{"compound": "BaSr3Ca4", "space_group": "Pmn21", "method": "r2SCAN meta-GGA", "mean atomic volume [A^3/atom]": 50.9}
{"compound": "C17H11Cl2CuHgN5", "space_group": "P-1", "method": "r²SCAN+rVV10", "mean atomic volume [A^3/atom]": 11.8}
{"compound": "LiHgN", "space_group": "F-43m", "method": "r2SCAN meta-GGA", "mean atomic volume [A^3/atom]": 13.5}
{"compound": "LiInNb3Cl9", "space_group": "P-1", "method": "r2SCAN meta-GGA", "mean atomic volume [A^3/atom]": 23.4}
{"compound": "Y7FeBr12", "space_group": "P-1", "method": "r²SCAN+rVV10", "mean atomic volume [A^3/atom]": 30.2}
{"compound": "Y3Hf3Rh9Si2", "space_group": "P-62m", "method": "r2SCAN meta-GGA", "mean atomic volume [A^3/atom]": 17.1}
{"compound": "NiPdB", "space_group": "P21/m", "method": "r2SCAN meta-GGA", "mean atomic volume [A^3/atom]": 10.5}
{"compound": "Sc6RhAl2", "space_group": "P-62m", "method": "r2SCAN meta-GGA", "mean atomic volume [A^3/atom]": 21.4}
{"compound": "La4Sn2N", "space_group": "P21/m", "method": "r2SCAN meta-GGA", "mean atomic volume [A^3/atom]": 31.6}
{"compound": "C15H11NO", "space_group": "P-1", "method": "r²SCAN+rVV10", "mean atomic volume [A^3/atom]": 9.1}
{"compound": "Ti6PdAl3", "space_group": "P21/m", "method": "r2SCAN meta-GGA", "mean atomic volume [A^3/atom]": 16.2}
{"compound": "C9H18CoN3OS2", "space_group": "P-1", "method": "r²SCAN+rVV10", "mean atomic volume [A^3/atom]": 8.6}
{"compound": "KRaBP2O8", "space_group": "Cc", "method": "r2SCAN meta-GGA", "mean atomic volume [A^3/atom]": 14.7}
{"compound": "Ba2PtAu", "space_group": "Amm2", "method": "r2SCAN meta-GGA", "mean atomic volume [A^3/atom]": 31.5}
{"compound": "MnFe3Co8Ga4", "space_group": "R-3m", "method": "r2SCAN meta-GGA", "mean atomic volume [A^3/atom]": 11.4}
{"compound": "Sc2Pd9In", "space_group": "P4/mmm", "method": "r2SCAN meta-GGA", "mean atomic volume [A^3/atom]": 15.8}
{"compound": "Rb2LiYBr6 elpasolite", "space_group": "Fm-3m", "method": "r²SCAN+rVV10", "mean atomic volume [A^3/atom]": 32.0}
{"compound": "ZrTaNi", "space_group": "Fmmm", "method": "r2SCAN meta-GGA", "mean atomic volume [A^3/atom]": 16.6}
{"compound": "CaPd3Bi", "space_group": "Imma", "method": "r2SCAN meta-GGA", "mean atomic volume [A^3/atom]": 20.5}
{"compound": "SrGa3", "space_group": "P63/mmc", "method": "r2SCAN meta-GGA", "mean atomic volume [A^3/atom]": 23.2}
{"compound": "Sb6O13", "space_group": "P21/m", "method": "r2SCAN meta-GGA", "mean atomic volume [A^3/atom]": 14.4}
{"compound": "RbUTaO6", "space_group": "Imma", "method": "r2SCAN meta-GGA", "mean atomic volume [A^3/atom]": 17.4}
{"compound": "La2Ru2Ge2B", "space_group": "C2/m", "method": "r2SCAN meta-GGA", "mean atomic volume [A^3/atom]": 20.1}
{"compound": "Na2Zn2O3", "space_group": "P43212", "method": "r2SCAN meta-GGA", "mean atomic volume [A^3/atom]": 12.7, "experimental value": "Na2Zn2O3 (P21/c): volume = 12.91 Å³/atom (diffraction)"}